Computed values

With r2SCAN meta-GGA, we obtain for Si on the Sn site in SnGe11 [R3] (1/4 substitution) a cell parameter a of 6.985 Å, a c-axis length of 19.98 Å, an average of the 4 shortest interatomic distances from the doping site of 2.425 Å and a change in cell volume per atom of -1.303 %. With HSE06 hybrid DFT, we obtain for NaCoNi2O6 [C2/m] a cell parameter a of 4.792 Å, a cell length b of 8.289 Å and a c-axis length of 5.890 Å. With r2SCAN meta-GGA, we obtain for chalcopyrite CuAlSe2 a cell parameter a of 5.594 Å and a c-axis length of 11.04 Å. In the lab, it shows a = 5.607 Å. Calculations on Na on the Ag site in chalcopyrite AgInSe2 [I-42d] (1/8 substitution) with r2SCAN meta-GGA yield a cell parameter a of 6.197 Å, a c-axis length of 11.82 Å, an average of the 4 shortest interatomic distances from the doping site of 2.773 Å and a change in cell volume per atom of 1.002 %. With r2SCAN meta-GGA, we obtain for Pd substituting for Ru (site 3 of 4) in Ti2NbRu3 [P4/mmm] (16.7% Pd) a cell parameter a of 3.065 Å, a c-axis length of 19.24 Å, an average of the 8 shortest interatomic distances from the doping site of 2.747 Å and a change in cell volume per atom of 1.462 %. With r2SCAN meta-GGA, we obtain for Ti4Ta3NbC8 [P-1] a cell parameter a of 3.115 Å, a cell length b of 5.398 Å and a c-axis length of 10.30 Å. Calculations on CaSb2S4 [P1] with DFT (PBEsol) yield a cell parameter a of 7.461 Å, a cell length b of 7.464 Å and a c-axis length of 7.579 Å. With r2SCAN meta-GGA, we obtain for HfTa5C6 [P4/mmm] a cell parameter a of 3.175 Å and a c-axis length of 13.46 Å. With r2SCAN meta-GGA, we obtain for P on the S site in Mg6SSe5 [C2/m] (1/4 substitution) a cell parameter a of 6.682 Å, a cell length b of 11.49 Å, a c-axis length of 6.651 Å, an average of the 6 shortest interatomic distances from the doping site of 2.639 Å and a change in cell volume per atom of 0.364 %. Calculations on Ba2AgIn3Sn4 [C222] with DFT (PBEsol) yield a cell parameter a of 7.187 Å, a cell length b of 7.230 Å and a c-axis length of 11.29 Å. Calculations on Dy2Pd2Cd [P4/mbm] with DFT (PBEsol) yield a cell parameter a of 7.571 Å, a c-axis length of 3.749 Å, a mass density of 10.05 g/cm3, a mean nearest-neighbour distance of 2.846 Å and a minimum distance between any two atoms of 2.796 Å. Calculations on Zn on the Mn site in Ca3MnNiO6 [R-3c] (1/4 substitution) with r2SCAN meta-GGA (remark: not the ground state) yield a cell parameter a of 9.116 Å, a c-axis length of 10.49 Å, an average of the 6 shortest interatomic distances from the doping site of 2.003 Å and a change in cell volume per atom of 0.276 %. With r2SCAN meta-GGA, we obtain for W4Ag [I4/m] a cell parameter a of 7.117 Å and a c-axis length of 3.193 Å. Calculations on Au on the Zn site in LiNbO3-type ZnGeO3 (1/8 substitution) with r2SCAN meta-GGA yield a cell parameter a of 5.055 Å, a c-axis length of 13.09 Å, an average of the 3 shortest interatomic distances from the doping site of 2.149 Å and a change in cell volume per atom of 1.837 %. With r2SCAN meta-GGA, we obtain for ZrWSi [Pnma] a cell parameter a of 6.959 Å, a cell length b of 3.543 Å, a c-axis length of 8.201 Å, a mass density of 9.958 g/cm3, a mean nearest-neighbour distance of 2.602 Å and a minimum distance between any two atoms of 2.534 Å. Calculations on Cd on the Ta site in TaPd [P4/nmm] (1/16 substitution) with r2SCAN meta-GGA yield a cell parameter a of 3.281 Å, a c-axis length of 6.103 Å, an average of the 14 shortest interatomic distances from the doping site of 2.997 Å and a change in cell volume per atom of 0.231 %.